Simulation summary

Task: estimate the r2SCAN result for Sc substituting for Co in B2 CoFe in Pm-3m (12.5% Sc).
Answer: a-axis length 2.876 Å, mean distance between the dopant and its 8 nearest neighbours 2.563 Å and change in average atomic volume 3.971 %

Task: estimate the mBEEF result for orthorhombic RbAuS2 in Cmcm, No. 63 (remark: doubtful).
Answer: harmonic average of the effective mass of holes over crystal directions 1.526 m0

Q: What does PET-MAD-S 1.6 (machine-learned potential) give for orthorhombic Ba2CaTi3F18 in Immm, No. 71?
A: The ω_max(Γ) of the simulation cell is 646.0 1/cm and the mixing energy relative to BaTiF6 and CaTiF6 in the Fm-3m structure is 12.40 meV atom⁻¹.

Task: estimate the HSE12 result for monoclinic SrYAuSe3(010) in P21/m, No. 11 (t_film = 10.2 Å).
Answer: calculated smallest direct gap 2.440 eV

Q: What does PBEsol give for hexagonal Ba4IrCuZn2(11-20) in P-6m2, No. 187 (t_film = 4.4 Å)?
A: The surface formation energy is 0.52 J/m².

Q: What does r2SCAN give for the (100) surface of CeNi2Si2 in I4/mmm (6.0 Å film)?
A: The density of electronic states g(E) within roughly 0.2 eV on either side of the Fermi level is 0.732 states/eV per atom, the DOS spin polarization near E_F is 10.81 % and the highest spin magnetic moment among all atomic sites is 0.977 μ_B.

Q: What does LDA give for orthorhombic Ru2CuAl3(010) in Cmmm, No. 65 (t_film = 18.7 Å)?
A: The electron work function is 5.00 eV.

Q: What does MACE-MPA-0+D3(BJ) (machine-learned potential) give for WMo2Se6 in Cm?
A: The V/N is 20.3 Å3/atom.

Q: What does PBEsol+SOC give for tetragonal Nd2Fe2O3Se2(100) in I4/mmm, No. 139 (t_film = 3.9 Å)?
A: The density of electronic states g(E) within roughly 0.2 eV on either side of the Fermi level is 0.858 states/eV per atom, the highest spin magnetic moment among all atomic sites is 3.214 μ_B and the largest single-atom μ_orb (magnitude) is 1.738 μ_B.

Task: estimate the optPBE-vdW result for monoclinic Co2Pt2Ni7(110) in C2/m, No. 12 (t_film = 9.7 Å).
Answer: density of electronic states g(E) within roughly 0.2 eV on either side of the Fermi level 1.360 states/eV per atom, DOS spin polarization near E_F -68.86 % and highest spin magnetic moment among all atomic sites 1.980 μ_B

Task: estimate the r2SCAN+rVV10 result for tetragonal Ti3Ru8Al5 in I4mm, No. 107.
Answer: density of electronic states g(E) within roughly 0.4 eV on either side of the Fermi level 0.645 states/eV per atom

Task: estimate the MS1 result for neutral Zr on the Pt site (Zr_Pt) in tetragonal Zr2PtPdCu2In2 in P-4m2, No. 115 (32 atoms per supercell).
Answer: density of electronic states g(E) within roughly 0.4 eV on either side of the Fermi level 0.529 states/eV per atom

Task: estimate the r2SCAN+SOC result for In4N3As in Pmm2.
Answer: density of electronic states g(E) within roughly 0.4 eV on either side of the Fermi level 0.067 states/eV per atom

Q: What does PBEsol give for a Mn dopant on an Y site in A-type yttria in P$\bar{3}$m1, trigonal (1 of 12 replaced)?
A: The net μ_spin per cell is 4 μ_B and the highest spin magnetic moment among all atomic sites is 2.975 μ_B.

Q: What does PBEsol give for Sc2MoO6 in P42/mnm?
A: The elastic constant C13 is 128.8 GPa, the elastic constant C33 is 408.6 GPa, the elastic constant C44 is 80.50 GPa and the Voigt-Reuss-Hill Poisson ratio ν_VRH is 0.309.

Q: What does r2SCAN+SOC give for a Pb dopant on a Ga site (Pb_Ga) (site 1 of 4) in monoclinic In4Ga4PSb7 in Pm, No. 6 (1 of 8 replaced) (remark: doubtful: it includes the strain energy of another functional's geometry)?
A: The ΔE_sub is 1.08 eV.

Task: estimate the r2SCAN result for a neutral missing Rb atom (v_Rb) (4-fold site) in rhombohedral Rb4SeTe in R-3m, No. 166 (24 atoms per supercell).
Answer: net μ_spin per cell 1 μ_B and highest spin magnetic moment among all atomic sites 0.126 μ_B

Q: What does HSE06 give for orthorhombic Nb2CN(110) in Cmc21, No. 36 (t_film = 12.4 Å)?
A: The calculated band gap is 0.00 eV.

Task: estimate the SG4 result for Mg2ZnCd3SeSTe4 in Cm (remark: doubtful: it includes the strain energy of another functional's geometry).
Answer: mixing energy relative to Mg3Cd3SeSTe4 and Zn3Cd3SeSTe4 in the Cm structure -1.758 meV atom⁻¹

Task: estimate the r2SCAN+D3(BJ)-ATM result for a Sb dopant on a Se site (Sb_Se) (4-fold site) in orthorhombic CsYZnSe3 in Cmcm, No. 63 (1 of 18 replaced).
Answer: calculated largest gap near E_F 2.259 eV and calculated E_LUMO − E_HOMO 0.000 eV
When undoped CsYZnSe3 (Cmcm) is measured, the band gap is 2.41 eV ((010) face, optical).

Task: estimate the rVV10+U result for an atomically thin sheet of monoclinic NpSeO5 in P21/m, No. 11 (2 ML).
Answer: magnetization M 0.14 μB/atom

Task: estimate the r2SCAN result for an Al dopant on a Ge site (Al_Ge) in tetragonal HgGeSb2 in I-42d, No. 122 (1 of 10 replaced).
Answer: a-axis length 6.375 Å, cell length c 12.40 Å, mean distance between the dopant and its 4 nearest neighbours 2.668 Å and change in average atomic volume -0.122 %

Q: What does r2SCAN give for neutral In on the P site (In_P) (next to 4 Al) in orthorhombic InAl5P6 in C222, No. 21 (24-atom simulation cell, with respect to the elemental phases)?
A: The defect formation enthalpy ΔH_f is 4.23 eV.

Q: What does r2SCAN give for neutral W on the Mo site (W_Mo) in monoclinic Zr2WMoC4 in P2/m, No. 10 (32-atom simulation cell, with respect to the elemental phases)?
A: The defect formation enthalpy ΔH_f is 0.04 eV.

Q: What does HSE06 give for an As dopant on an In site (As_In) in chalcopyrite AgInS2 (1 of 10 replaced)?
A: The ΔE_sub is 2.67 eV.

Task: estimate the HSE06 result for orthorhombic ZrTiTaGe2 in Cmmm, No. 65.
Answer: v_t (polycrystal) 3.358 km/s and elastic Debye temperature θ_D 430.3 K

Q: What does HSEsol give for a P dopant on a S site (P_S) (site 4 of 4) in monoclinic Zr2CoS4 in Cm, No. 8 (P doping level: 5%)?
A: The net μ_spin per cell is 6.049 μ_B and the highest spin magnetic moment among all atomic sites is 1.874 μ_B.

Q: What does r2SCAN give for a neutral missing Si atom (v_Si) (site 3 of 6) in monoclinic Sn2Si6C5Ge3 in Pm, No. 6 (32 atoms per supercell)?
A: The density of electronic states g(E) within roughly 0.4 eV on either side of the Fermi level is 0.153 states/eV per atom.

Q: What does HSE03 give for tetragonal MoGaO4 in I41md, No. 109?
A: The calculated band gap is 1.76 eV.

Q: What does r2SCAN give for a neutral missing Al atom (v_Al) (9-fold site) in monoclinic La2Zn2Al3 in P21/m, No. 11 (28-atom simulation cell, with respect to the elemental phases)?
A: The defect formation enthalpy ΔH_f is 1.49 eV.

Q: What does HSE06 give for orthorhombic Cu2SiTe3 in Fdd2, No. 43?
A: The calculated smallest direct gap is 0.820 eV.

Q: What does PET-OMAD-S (machine-learned potential) give for monoclinic La3Pt4ZnCd3 in Cm, No. 8?
A: The v_t (polycrystal) is 1.164 km/s and the elastic Debye temperature θ_D is 140.6 K.